First-principles data

HfZrO4 in Cmmm, +1.5% biaxial strain in the (001) plane by PBE -> cell length a 6.999 angstrom, unit-cell edge length b 7.015 angstrom, length of lattice vector c 3.216 angstrom, crystal density 7.018 g/cm3, nearest-neighbor distance averaged over all atoms 2.108 angstrom, shortest Hf–neighbor distance in the first coordination shell 2.102 angstrom
AsTiV2 in I4/mcm, no. 140 by PBE -> cell length a 9.633 angstrom, length of lattice vector c 5.053 angstrom
TaNbC2 in P-6m2, P-6m2 order with 100% unlike pairs by PBE -> cell length a 3.721 angstrom, length of lattice vector c 13.23 angstrom, crystal density 9.352 g/cm3, nearest-neighbor distance averaged over all atoms 2.149 angstrom
NiSi4Ti3 in Pmc2_1, no. 26, +1% biaxial strain parallel to (001) by PBE -> cell length a 3.683 angstrom, unit-cell edge length b 9.712 angstrom, length of lattice vector c 6.479 angstrom, crystal density 4.508 g/cm3, nearest-neighbor distance averaged over all atoms 2.450 angstrom, shortest Si–neighbor distance in the first coordination shell 2.393 angstrom
HfSe10Ti4 in P-3m1, no. 164, +0.75% biaxial strain parallel to (0001) by PBE+D3(BJ) -> cell length a 3.561 angstrom, length of lattice vector c 29.31 angstrom, crystal density 5.984 g/cm3, nearest-neighbor distance averaged over all atoms 2.573 angstrom, shortest Hf–neighbor distance in the first coordination shell 2.638 angstrom, longest Hf–X distance (X = first-shell neighbor) 2.638 angstrom
GeNi3PdSi in Pmma, no. 51 by PBE -> cell length a 5.008 angstrom, unit-cell edge length b 3.697 angstrom, length of lattice vector c 8.174 angstrom, crystal density 8.409 g/cm3, nearest-neighbor distance averaged over all atoms 2.392 angstrom, shortest Pd–neighbor distance in the first coordination shell 2.433 angstrom
Rb2CuCl4 in Cmce, -1% biaxial strain in the (001) plane by PBEsol -> cell length a 15.41 angstrom, unit-cell edge length b 6.926 angstrom, length of lattice vector c 7.049 angstrom, crystal density 3.323 g/cm3, nearest-neighbor distance averaged over all atoms 2.568 angstrom, shortest Rb–neighbor distance in the first coordination shell 3.223 angstrom; vs experiment: Rb2CuCl4 (Cmce): a = 15.534, b = 7.197, c = 7.187 Å (diffraction, on the paper's own axes)
coesite (O2Si) by PBEsol -> cell length a 7.201 angstrom, unit-cell edge length b 12.49 angstrom, length of lattice vector c 7.182 angstrom, crystal density 2.838 g/cm3, nearest-neighbor distance averaged over all atoms 1.628 angstrom, conventional unit-cell parameter β 119.5 degrees; vs experiment: a = 7.143, c = 12.36 Å (coesite, 296 K, monoclinic setting with gamma = 120 deg, X-ray diffraction, on the paper's own axes), density 2270 kg/m³ (α tridymite)
Lu2O6ScY in R3, no. 146, +1% biaxial strain parallel to (11-20) by r2SCAN -> cell length a 5.686 angstrom, length of lattice vector c 15.62 angstrom, crystal density 6.659 g/cm3, nearest-neighbor distance averaged over all atoms 2.159 angstrom, shortest Y–neighbor distance in the first coordination shell 2.191 angstrom, longest Y–X distance (X = first-shell neighbor) 2.426 angstrom
SSeSn2, two-dimensional crystal by PBEsol -> cell length a 4.160 angstrom, nearest-neighbor distance averaged over all atoms 2.618 angstrom, thickness between the outermost atoms 2.732 angstrom
RhRu in C2, no. 5 by r2SCAN -> cell length a 8.125 angstrom, unit-cell edge length b 4.690 angstrom, length of lattice vector c 5.071 angstrom, crystal density 12.41 g/cm3, nearest-neighbor distance averaged over all atoms 2.648 angstrom, conventional unit-cell parameter β 122.1 degrees
sinoite (N2OSi2), uniaxially strained by +2% along [100] by PBE -> cell length a 9.145 angstrom, unit-cell edge length b 5.511 angstrom, length of lattice vector c 4.882 angstrom, crystal density 2.704 g/cm3, nearest-neighbor distance averaged over all atoms 1.684 angstrom, shortest O–neighbor distance in the first coordination shell 1.650 angstrom; vs experiment: N2OSi2 (Cmc21): a = 8.891, b = 5.478, c = 4.83 Å (diffraction, on the paper's own axes); unstrained N2OSi2 (orthorhombic, Cmc21): density 2.81 g/cm³ (theoretical density)